InSe2 [C2/m] / HSE06 / theoretical least direct gap: 1.19 eV
ZnGa2GeN4 [Pmn21] / HSE06 / theoretical least direct gap: 3.27 eV [measured: ZnGa2GeN4 (alloy, P63mc): band gap 3.02 eV]
Cu<sub>2</sub>HgSiS<sub>4</sub> [I-42m, #121] / HSE06 / theoretical least direct gap: 1.65 eV / density: 5.15 g/cm³ / energy above competing phases: -29 meV/atom [measured: Cu2HgSiS4 (orthorhombic, Pmn21): density 5.2271 g/cm³ (X-ray density)]
rock-salt RaS / HSE06 / theoretical least direct gap: 3.31 eV
ZnGaON [Pca21] / HSE06 / theoretical least direct gap: 2.65 eV / density: 5.88 g/cm³ / energy above competing phases: 8 meV/atom
ZnB₂C₈N₈ [P3̄m1, no. 164] / HSE06 / theoretical least direct gap: 7.50 eV
sodium ruthenium hydride (Na<sub>3</sub>RuH<sub>7</sub>) [P4<sub>2</sub>/mnm, #136] / HSE06 / theoretical least direct gap: 4.00 eV / density: 2.48 g/cm³ / energy above competing phases: -69 meV/atom
TmMoO<sub>4</sub>Cl [C2/m, #12] / HSE06 (remark: 4f levels left out) / theoretical least direct gap: 4.11 eV
cadmium indium tin phosphide (CdIn<sub>2</sub>SnP<sub>4</sub>) [I-42m, #121] / HSE06 / theoretical least direct gap: 1.30 eV
Be<sub>4</sub>TeO<sub>7</sub> [F-43m, #216] / HSE06 / theoretical least direct gap: 3.53 eV
Ca2VO3 [P-3m1] / r2SCAN+U / theoretical least direct gap: 2.35 eV
InAsS<sub>4</sub> [I-4, #82] / HSEsol / theoretical least direct gap: 3.38 eV / theoretical band gap with spin-orbit coupling: 2.97 eV / density: 3.46 g/cm³ / energy above competing phases: 75 meV/atom
sodium calcium osmium oxide (NaCa<sub>2</sub>OsO<sub>6</sub>) [P2<sub>1</sub>/c, #14] / r2SCANh / theoretical least direct gap: 0.92 eV / density: 5.24 g/cm³ / energy above competing phases: -19 meV/atom
KAg<sub>2</sub>SbSe<sub>4</sub> [Ama2, #40] / HSE06 / theoretical least direct gap: 0.57 eV
Zn<sub>2</sub>SeS [I-42d, #122] / HSE06 / theoretical least direct gap: 2.75 eV / theoretical band gap with spin-orbit coupling: 2.67 eV / density: 4.67 g/cm³ / energy above competing phases: 7 meV/atom
barium molybdenum oxide (Ba<sub>3</sub>Mo<sub>2</sub>O<sub>7</sub>) [I4/mmm, #139] / r2SCAN0 / theoretical least direct gap: 2.64 eV / density: 6.73 g/cm³ / energy above competing phases: -23 meV/atom
NaSrLaBr6 [P3] / HSE06 / theoretical least direct gap: 5.20 eV / density: 4.56 g/cm³ / energy above competing phases: 13 meV/atom
half-Heusler TiPtGe / HSE06 / theoretical least direct gap: 2.57 eV
magnesium aluminum chromium sulfide (Mg<sub>2</sub>Al<sub>3</sub>CrS<sub>8</sub>) [R-3m, #166] / HSE06 / theoretical least direct gap: 3.24 eV
cadmium aluminum selenide (CdAl<sub>2</sub>Se<sub>4</sub>) [Fd-3m, #227] / HSE06 / theoretical least direct gap: 2.46 eV / theoretical band gap with spin-orbit coupling: 2.32 eV [measured: CdAl2Se4 (I-4): band gap 3.08 eV (13 K, optical energy gap), band gap 3.07 eV (single crystal, 85 K, transmittance and reflectance)]
Ca3V2O8 [C2/m] / HSE06 / theoretical least direct gap: 5.25 eV [measured: Ca3V2O8 (R3c): band gap 3.55 eV (powder, UV-vis diffuse reflectance)]
CaZn<sub>2</sub>(PO<sub>4</sub>)<sub>2</sub> [P-1, #2] / HSE06 / theoretical least direct gap: 5.94 eV
barium thorium oxide (Ba<sub>6</sub>ThO<sub>8</sub>) [Fm-3m, #225] / HSE06 / theoretical least direct gap: 4.09 eV / theoretical band gap with spin-orbit coupling: 3.86 eV
pyrochlore Y<sub>2</sub>Ti<sub>2</sub>O<sub>7</sub> [Fd-3m, #227] / HSE06 / theoretical least direct gap: 4.56 eV / theoretical band gap with spin-orbit coupling: 4.54 eV / density: 5.02 g/cm³ / energy above competing phases: -5 meV/atom [measured: density 5030 kg/m³, or 5.03 g/cm³]
LiLuTeS [R3m, #160] / HSE06 / theoretical least direct gap: 3.00 eV
perovskite GdCrO<sub>3</sub> / HSE06 / theoretical least direct gap: 4.48 eV / theoretical band gap with spin-orbit coupling: 4.39 eV [measured: optical gap 3.21 eV (from a Tauc plot for a direct gap, at an unstated temperature, by diffuse reflectance, on a powder), band gap 3.21 eV (powder, UV-Vis diffuse reflectance)]
Cd<sub>2</sub>SeS [R3m, #160] / HSE06 / theoretical least direct gap: 1.62 eV
CaY2BeO5 [Pna21] / HSE06 / theoretical least direct gap: 5.76 eV
half-Heusler TiPtSn / r2SCAN+rVV10 / theoretical least direct gap: 1.69 eV
Cd2GeO4 [Pnma] / HSE06 / theoretical least direct gap: 3.11 eV / density: 5.15 g/cm³ / energy above competing phases: 30 meV/atom [measured: Cd2GeO4 (olivine, Pnma): density 6.4 g/cm³ (direct density measurement)]
Tl2ZnSnTe4 [I-42m] / HSE06 / theoretical least direct gap: 0.85 eV
Cu2GeTeS2 [Cc] / HSE06 / theoretical least direct gap: 0.51 eV